With r2SCAN meta-GGA, we obtain for Pb2CSn (space group P3m1, trigonal) a volumetric mass density of 8.696 g cm⁻³, an average distance from each atom to its closest neighbor of 2.436 Å, an a-axis length of 3.613 Å, a lattice parameter c of 9.209 Å and an average nearest-neighbor distance around C (CN = 4) of 2.246 Å.

Calculations on M'-yttrium orthotantalate (space group P2/c, monoclinic) with DFT (PBEsol) yield a volumetric mass density of 7.630 g cm⁻³, an average distance from each atom to its closest neighbor of 1.978 Å, an a-axis length of 5.105 Å, a unit-cell parameter b of 5.422 Å, a lattice parameter c of 5.287 Å and an angle between the a and c axes of the conventional cell of 96.73 °. As measured, it has a = 5.11, c = 5.292 Å (XRD, on the paper's own axes). As measured, YTaO4 (M' monoclinic, P2/c) has a density of 7.55 g/cm³ (lightly doped phosphor).

Calculations on TaHfVC2 (space group R3m, rhombohedral) with r2SCAN meta-GGA yield a volumetric mass density of 11.55 g cm⁻³, an average distance from each atom to its closest neighbor of 2.160 Å, an a-axis length of 3.129 Å, a lattice parameter c of 22.10 Å and an average nearest-neighbor distance around Hf (CN = 3) of 2.209 Å.

Calculations on TaNbC2 (space group P-6m2) with DFT (PBEsol) yield a volumetric mass density of 10.90 g cm⁻³, an average distance from each atom to its closest neighbor of 2.256 Å, an a-axis length of 3.028 Å, a lattice parameter c of 5.713 Å and an average nearest-neighbor distance around C (CN = 6) of 2.258 Å.

Calculations on LiCdB2 (space group P-6m2) (1 + 1 superlattice) with DFT (PBEsol) yield a volumetric mass density of 4.829 g cm⁻³, an average distance from each atom to its closest neighbor of 2.010 Å, a lattice parameter c of 3.240 Å and an average nearest-neighbor distance around Cd (CN = 3) of 2.400 Å.

With DFT (PBEsol), we obtain for AlInGa4P6 (space group P3m1, trigonal) (superlattice with a 2 + 2 repeat) a volumetric mass density of 3.997 g cm⁻³, an average distance from each atom to its closest neighbor of 2.367 Å, an a-axis length of 3.898 Å, a lattice parameter c of 38.30 Å, an average nearest-neighbor distance around In (CN = 4) of 2.483 Å and an average nearest-neighbor distance around Al (CN = 4) of 2.375 Å.

Calculations on MgSiN2 (space group P3m1) with DFT (PBEsol) yield a volumetric mass density of 3.071 g cm⁻³, an average distance from each atom to its closest neighbor of 1.785 Å, an a-axis length of 3.086 Å, a lattice parameter c of 5.272 Å and an average nearest-neighbor distance around Mg (CN = 4) of 2.004 Å. In the lab, MgSiN2 (Pna21) shows a density of 3.12 g/cm³ (X-ray density, X-ray powder diffraction).

Calculations on Al2CO (space group R3m) with DFT (PBEsol) yield a volumetric mass density of 2.987 g cm⁻³, an average distance from each atom to its closest neighbor of 1.915 Å, an a-axis length of 3.231 Å, a lattice parameter c of 15.12 Å and an average nearest-neighbor distance around Al (CN = 4) of 1.953 Å. Measurements on Al2CO (wurtzite, P63mc) find a density of 3.09 g/cm³ (X-ray density).

Calculations on Cu2ScGaO4 (space group P-3m1, trigonal) (superlattice with a 1 + 1 repeat) with DFT (PBEsol) yield a volumetric mass density of 5.383 g cm⁻³, an average distance from each atom to its closest neighbor of 1.884 Å, an a-axis length of 3.092 Å, a lattice parameter c of 11.39 Å, an average nearest-neighbor distance around Sc (CN = 6) of 2.079 Å and an average nearest-neighbor distance around Ga (CN = 6) of 2.032 Å.

Calculations on InNb3 (space group Pm-3n, cubic) with DFT (PBEsol) yield a volumetric mass density of 9.011 g cm⁻³, an average distance from each atom to its closest neighbor of 2.705 Å, an a-axis length of 5.254 Å and an average nearest-neighbor distance around In (CN = 12) of 2.937 Å. Measurements on it find a = 5.303 Å (A15, high-pressure synthesised).

With DFT (PBE), we obtain for rubidium chloride (space group Pm-3m, cubic) a volumetric mass density of 3.151 g cm⁻³, an average distance from each atom to its closest neighbor of 3.459 Å, an a-axis length of 3.994 Å and an average nearest-neighbor distance around Rb (CN = 8) of 3.459 Å. In experiments on RbCl (cubic, Fm-3m), the density is 2.76 g/cm³ (298 K).

Calculations on Al2Ga2SbAs3 (space group P3m1, trigonal) (superlattice with a 4 + 4 repeat) with r2SCAN meta-GGA yield a volumetric mass density of 4.602 g cm⁻³, an average distance from each atom to its closest neighbor of 2.483 Å, an a-axis length of 4.085 Å, a lattice parameter c of 26.96 Å, an average nearest-neighbor distance around Ga (CN = 4) of 2.510 Å and an average nearest-neighbor distance around Al (CN = 4) of 2.513 Å.